Within HSE06+D3, C14 Laves phase NbFe₂ is found to have an average volume per atom of 13.7 Å³ per atom.
Na₂ZnSn₂S₆ (Fdd2) was studied in AM05, where its average volume per atom equals 26.0 Å³ per atom. Experimentally, it has a volume of 25.28 Å³/atom (293 K, diffraction).
Within revPBE+D3, pretulite (scandium phosphate) is found to have an average volume per atom of 10.5 Å³ per atom. Experimentally, ScPO4 (I41/amd) has a volume of 10.50 Å³/atom (diffraction).
Within vdW-DF-cx, α-hafnium is found to have an average volume per atom of 21.6 Å³ per atom. In experiments on it, the volume is 22.35 Å³/atom (diffraction).
Within PBEsol, mercuric sulfate (Pmn2₁) is found to have an average volume per atom of 12.8 Å³ per atom. In experiments on HgSO4 (Pmn21), the volume is 12.65 Å³/atom (diffraction).
Within r²SCAN, CoSn-type RhPb is found to have an average volume per atom of 21.0 Å³ per atom. When RhPb (P6/mmm) is measured, the volume is 20.61 Å³/atom (diffraction).
rock salt sodium bromide (Fm-3m) was studied in PBEsol, where its average volume per atom equals 26.0 Å³ per atom. In the lab, it shows a volume of 26.65 Å³/atom (305 K, diffraction).
Within rVV10, alpha-BaZn2As2 (Pnma) is found to have an average volume per atom of 24.2 Å³ per atom. When it is measured, the volume is 23.19 Å³/atom (diffraction).
Within SCAN, KV₂O₄(IO₃)₃ (Ima2) is found to have an average volume per atom of 14.8 Å³ per atom. As measured, it has a volume of 15.30 Å³/atom (293 K, diffraction).
Within r²SCAN, cotunnite-type calcium hydride is found to have an average volume per atom of 11.8 Å³ per atom. In experiments on CaH2 (Pnma), the volume is 11.98 Å³/atom (diffraction).
Within B3LYP, corundum-type Mg₄Ta₂O₉ is found to have an average volume per atom of 11.0 Å³ per atom. Measurements on it find a volume of 10.82 Å³/atom (diffraction).
thallium vanadium sulfide (I-43m) was studied in r²SCAN-L, where its average volume per atom equals 27.7 Å³ per atom. Experiment gives it a volume of 26.41 Å³/atom (diffraction).